Calculated properties

| Crystal | Space group | Method | Bulk modulus B [GPa] | expt. |
|---|---|---|---|---|
| AlP | Pbam | r²SCAN | 84 | AlP (F-43m): bulk modulus = 95 GPa |
| Sr2AuP | Fm-3m | r2SCAN+rVV10 | 52 | - |
| MgWMo2N6 | No. 160 | r²SCAN | 312 | - |
| Ra2Pd2Au | No. 64 | GGA-PBEsol | 54 | - |
| BaThO3 | No. 221 | r²SCAN | 120 | - |
| TlAgAl2Si2O8 | No. 146 | r²SCAN | 43 | - |
| Pa2PbC | No. 166 | r²SCAN | 96 | - |
| CaThTa2O8 | C2 | GGA-PBEsol | 142 | - |
| YScMg2 | R-3m | r²SCAN | 41 | - |
| Bi2S3 | No. 166 | r2SCAN+rVV10 | 35 | Bi2S3 (Pnma): bulk modulus = 36.6 GPa (pressure-volume equation of state) |
| Sr2PtAs2 | No. 36 | r2SCAN+rVV10 | 64 | - |
| As2Se3 | No. 62 | r2SCAN+rVV10 | 25 | As2Se3 (amorphous): bulk modulus = 14.37 GPa (298 K, adiabatic) |
| Na3MgP | P4/nmm | r²SCAN | 16 | - |
| Gd2Y2O4TeF2 | No. 139 | r²SCAN | 104 | - |
| Ca2(O2)F2 | No. 15 | r2SCAN+rVV10 | 98 | - |
| ScHfIrPtSb2 | No. 156 | r2SCAN+rVV10 | 149 | - |
| Pb2ZrTiO6 | No. 160 | r²SCAN | 130 | PbZr0.5Ti0.5O3 (alloy): bulk modulus = 76 GPa (ceramic, sample possibly porous) |
| TiNb2V2O6 | No. 63 | r2SCAN+U | 197 | - |
| RbNi2P2 | No. 12 | r²SCAN | 52 | - |
| Ca4CoHf5Ti5TaO28 | No. 1 | r2SCAN+rVV10 | 174 | - |
| TaGe2 | No. 180 | GGA-PBEsol | 166 | - |
| SnBr2 | No. 164 | r²SCAN | 10 | - |
| Os2O3Br4 | No. 47 | r2SCAN+rVV10 | 63 | - |
| Ti4NbCN4 | No. 160 | r²SCAN | 295 | - |